BEEF-vdW run on galena (PbS) (Fm-3m) (remark: without LO-TO splitting) finished: ω_max(Γ) = 27 cm-1; vs experiment: highest zone-centre phonon 65.04 cm⁻¹ (300 K, zone-centre TO phonon)